Calculated properties

Compound  Symmetry  Case  Functional  Remark  Result  experiment
Sr2Mn2OTe2F2  I4/mmm, no. 139  uniaxially strained by -0.5% along [110]  PBEsol  -  maximum site-projected spin moment 3.763 Bohr magnetons; strain energy per atom 0.145 meV per atom; longitudinal stress in uniaxial tension (+) or compression (−) -0.418 GPa  -
Sr2MnSnO6  I4/m, no. 87  ε_biax = -2.4% in the (001) plane  WC  -  maximum site-projected spin moment 2.618 Bohr magnetons  -
Ba2OsBiO6  R-3, no. 148  uniaxially strained by -0.75% along [1-100]  HSE06  not the ground state  maximum site-projected spin moment 1.695 Bohr magnetons  -
hexagonal Gd2O2S  P-3m1  -  PBEsol  -  maximum site-projected spin moment 6.780 Bohr magnetons  ordered moment 6.78 μB (powder, for Gd, 1.8 K, magnetisation plateau above 12 T)
rhombohedral BiFeO3  R3c  -  SCAN+rVV10  -  maximum site-projected spin moment 3.957 Bohr magnetons  ordered moment 3.7 μB (perovskite, for Fe, neutron diffraction)
NaGdSe2  R-3m, no. 166  ε_biax = -0.8% in the (0001) plane  PBEsol0  -  maximum site-projected spin moment 7.029 Bohr magnetons; strain energy per atom 1.053 meV per atom; mean in-plane normal stress in the tension-positive convention -0.835 GPa  -
HfVTi2S8  P3m1  on the lattice of HfZrTi2S8  HSE06  -  maximum site-projected spin moment 1.146 Bohr magnetons  -
Mn3HgTe4  P1, no. 1  -  mTASK  -  maximum site-projected spin moment 4.586 Bohr magnetons  -
CsLiMnTe2  I-4m2, no. 119  ε_biax = +1.6% in the (001) plane  PBEsol  not the ground state  maximum site-projected spin moment 4.354 Bohr magnetons; strain energy per atom 2.011 meV per atom; mean in-plane normal stress in the tension-positive convention 0.639 GPa  -
Cs2MoOF5  I4mm, no. 107  -  HSE06  -  maximum site-projected spin moment 0.534 Bohr magnetons  -
K2NiBr5  I4mm, no. 107  -  PBE0  -  maximum site-projected spin moment 1.052 Bohr magnetons  -
Li2GaVO4  I-4  -  PBEsol  doubtful: two programs disagree under PBEsol  maximum site-projected spin moment 1.479 Bohr magnetons  -
CoV2O6  C2/m, no. 12  -  optB86b-vdW  -  maximum site-projected spin moment 2.413 Bohr magnetons  ordered moment 4.77 μB (for Co, 4 K, neutron powder diffraction)
TiV3O6  R3, no. 146  -  r²SCAN  -  maximum site-projected spin moment 1.887 Bohr magnetons  -
Na2MnGeS4  I-4, no. 82  -  HISS  -  maximum site-projected spin moment 4.505 Bohr magnetons  -
Gd3MoO6  R-3, no. 148  -  r²SCAN  -  maximum site-projected spin moment 6.774 Bohr magnetons  -
wolframite-type NiMoO4  -  (001)-plane biaxial strain: -3%, cell clamped out of plane  PBEsol  not the ground state  maximum site-projected spin moment 1.393 Bohr magnetons; strain energy per atom 23.71 meV per atom; mean in-plane normal stress in the tension-positive convention -13.30 GPa  unstrained NiMoO4 (C2/m): ordered moment 1.45 μB (for Ni, 1.5 K, neutron powder diffraction)
Mg4CoNiO6  C2/m, no. 12  -  r2SCAN+rVV10  -  maximum site-projected spin moment 2.629 Bohr magnetons  -
LiFeF6  R-3, no. 148  in the LiOsF6 lattice  AK13  -  maximum site-projected spin moment 2.441 Bohr magnetons  -
MnTiF6  Fm-3m, no. 225  uniaxially strained by -1% along [111]  HSE06  -  maximum site-projected spin moment 4.473 Bohr magnetons; strain energy per atom 0.205 meV per atom; longitudinal stress in uniaxial tension (+) or compression (−) -0.411 GPa  -
AcCuSeO6  P312, no. 149  -  r2SCAN+rVV10  -  maximum site-projected spin moment 1.014 Bohr magnetons  -
BaFeSO6  P312, no. 149  -  PBE0  -  maximum site-projected spin moment 1.923 Bohr magnetons  -
PdRuF6  R-3, no. 148  ε_biax = -0.5% in the (0001) plane  r²SCAN  -  maximum site-projected spin moment 1.398 Bohr magnetons; strain energy per atom 0.079 meV per atom; mean in-plane normal stress in the tension-positive convention -0.228 GPa  -
FeO  P42/mmc  on the lattice of CuO  LDA+U  -  maximum site-projected spin moment 3.432 Bohr magnetons  FeO (Fm-3m): ordered moment 4.03 μB (for Fe, for the composition Fe₀.₉₉O, at 8 K, by neutron diffraction, on a powder)